First-principles data

## NaCrSe2 (space group R-3m)
DFT (PBEsol) results
average volume per atom: 20.2 Å³/atom
experiment: volume 20.34 Å³/atom (4 K, diffraction)

## Sn2CSi (space group No. 25)
DFT (PBE) results
remark: doubtful: it relaxed to a cell whose proportions differ from the given one's by over 8%
formation energy per atom: 0.47 eV per atom

## VTiCN (space group No. 160), -0.5% uniaxial strain along [0001]
DFT-LDA results
average volume per atom: 8.9 Å³/atom

## YPb2NbO6 (space group No. 123)
SevenNet-l3i5 (machine-learned potential) results
formation energy per atom: -2.08 eV per atom

## CoPtCu (space group P3m1), +0.8% biaxial strain in the (0001) plane
DFT-LDA results
near-Fermi-level density of states (DOS, window half-width ≈ 0.2 eV): 0.967 states/eV per atom
average v_F: 3.560 10⁵ m/s
spin polarization around the Fermi energy: -61.95 %
maximum local spin moment: 1.690 μB

## AgZn2InSe4 (space group No. 121)
SevenNet-0 (machine-learned potential) results
elastic stiffness coefficient c44: 18.26 GPa
Poisson's ratio (Voigt–Reuss–Hill average): 0.367
polycrystalline longitudinal sound velocity: 3.553 km/s
transverse wave speed c_T in a polycrystalline solid: 1.630 km/s
θ_D from elastic constants: 183.9 K

## ordered PbS0.5Se0.5 (space group No. 166)
PET-MAD-S 1.6 (machine-learned potential) results
energy relative to the Pmm2 ordering: -6.667 meV atom⁻¹

## Cs2Al2V2O9 (space group P-1)
r2SCAN meta-GGA results
magnetization M: 0.00 μ_B/atom

## Li2CrF6 (space group No. 136)
vdW-DF-C09 results
maximum local spin moment: 1.835 μB

## YGe2SbTe5 (space group No. 156)
MACE-MPA-0 (machine-learned potential) results
remark: doubtful: it includes the strain energy of another functional's geometry
formation energy per atom: -0.47 eV per atom

## SnPSe3 (space group No. 14)
MACE-MPA-0 (machine-learned potential) results
formation energy per atom: -0.27 eV per atom

## AgAsO2 (space group No. 99), at 1.5 GPa
r2SCAN meta-GGA results
remark: doubtful
near-Fermi-level density of states (DOS, window half-width ≈ 0.2 eV): 0.036 states/eV per atom